Simulation summary

Compound; Symmetry; Case; Functional; Remark; Result; measured
NaCl; -; +1.6% biaxial strain parallel to (110); PBEsol; without LO-TO splitting; highest phonon wavenumber at q = 0 (without LO–TO splitting) 166 1/cm; NaCl (Fm-3m): highest zone-centre phonon 164 cm⁻¹ (film, far-infrared transmission)
Ga2Si2S3O3; #1; -; r²SCAN; -; "crystal density 3.482 g/cm3; average nearest-neighbor distance 1.846 Å; lattice parameter a 4.993 Å; lattice parameter b 5.816 Å; lattice parameter c 6.107 Å; average distance from the Ga site to its 3 nearest neighbors 2.023 Å"; -
ScZr3C; #221; -; PBEsol; without LO-TO splitting; highest phonon wavenumber at q = 0 (without LO–TO splitting) 524 1/cm; -
Cd2Ag3; #71; under uniaxial strain of -1.5% in the [001] direction; r²SCAN; -; minimum optical phonon frequency ω_min at the Γ point (imaginary modes negative) 48.59 1/cm; -
ilmenite-type LiNbO3; -; +2% biaxial strain parallel to (11-20); M06-SX; -; calculated direct gap Eg,dir 6.177 eV; unstrained LiNbO3 (R3c): smallest direct gap 3.8 eV (single crystal, optical absorption)
BeCu2BrCl3; #8; -2.4% biaxial strain parallel to (010); GFN1-xTB (tight binding); -; average volume per atom 21.8 A^3/atom; -
CsScSeTe; #160; fixed CsYSeTe cell; HSE06; -; calculated Eg 2.11 eV; -
MgInAlO4; #74; -; PBEsol; -; "minimum optical phonon frequency ω_min at the Γ point (imaginary modes negative) 104.4 1/cm; average electronic part of the relative permittivity 3.634; static refractive index n(0) averaged over directions 1.906"; -
Ca3MgO4; #65; under uniaxial strain of -1.6% in the [001] direction; DD-RSH-CAM; -; calculated direct gap Eg,dir 7.384 eV; -
Zr2Se; #164; fixed Zr2S cell; mBEEF; -; "electronic density of states near the Fermi level (within about 0.2 eV) 0.330 states/eV per atom; mean Fermi speed 3.283 10⁵ m/s"; -
Pt3Pd5; #166; fixed Pt3Ag5 cell; PBEsol; doubtful; electronic density of states near the Fermi level (within about 0.2 eV) 2.199 states/eV per atom; -
LiNiBr4; I-4; -; PBEsol; -; largest atomic spin magnetic moment 1.508 μB; -